Calculated properties

[DFT-PBEsol] Ti2Cl3Br3, freestanding sheet, biaxial in-plane strain ε = +1%: average distance from each atom to its closest neighbor = 2.438 Å, vertical distance between the top and bottom atoms = 3.039 Å, minimum first-shell distance around Ti = 2.367 Å, longest Ti–X distance (X = first-shell neighbor) = 2.587 Å
[DFT-PBE] ZrSnSe4, freestanding sheet: average distance from each atom to its closest neighbor = 2.712 Å, vertical distance between the top and bottom atoms = 3.201 Å, length of lattice vector a = 3.783 Å, cell parameter along the b axis = 6.766 Å, mean bond length between the Zr site and its 6 nearest neighbours = 2.715 Å
[PET-OMat-S (machine-learned potential)] W2NbCN2 [Cm], ordered Cm structure with 67% unlike-atom pairs: enthalpy of formation = -0.38 eV per atom
[hybrid DFT (HSE06)] Mg2LaTaO6 [C2/m]: calculated min. direct gap = 4.633 eV
[PET-OMAD-S (machine-learned potential)] InAlSb2 [P3m1]: volume per atom = 31.7 Å3/atom
[DFT-PBE] 2H-ScCuO2 [P6_3/mmc], (0001)-plane biaxial strain: -0.8%: length of lattice vector a = 3.223 Å, lattice parameter c = 11.51 Å, density ρ = 4.505 g/cm3, average distance from each atom to its closest neighbor = 1.916 Å, minimum first-shell distance around Sc = 2.128 Å, longest Sc–X distance (X = first-shell neighbor) = 2.128 Å [observed: unstrained ScCuO2 (P63/mmc): a = 3.216, c = 11.408 Å (50 K, diffraction)]
[DFT-PBEsol] YScIn2O6 [R3]: calculated min. direct gap = 2.924 eV
[DFT-PBE] MgCu2-type LuAl2: density ρ = 6.512 g/cm3, average distance from each atom to its closest neighbor = 2.901 Å, length of lattice vector a = 7.759 Å, mean bond length between the Lu site and its 16 nearest neighbours = 3.252 Å [observed: density 6.552 g/cm³ (X-ray density), a = 7.744 Å (powder XRD)]
[MACE-MPA-0 (machine-learned potential)] GaAlSe3 [R-3]: volume per atom = 22.0 Å3/atom
[DFT-PBE] GaAlPBi [Pmm2]: enthalpy of formation = -0.14 eV per atom
[DFT-PBEsol] KScTi2O6 [P4/mmm]: enthalpy of formation = -2.88 eV per atom
[PBEsol+D3(BJ)] InGaSSe, freestanding sheet, uniaxial ε = -1% along the shortest lattice translation: harmonic average of the effective mass of holes over crystal directions = 0.267 m0, strain energy per atom = 0.626 meV atom⁻¹, 2D uniaxial stress σ (positive in tension) = -0.662 N/m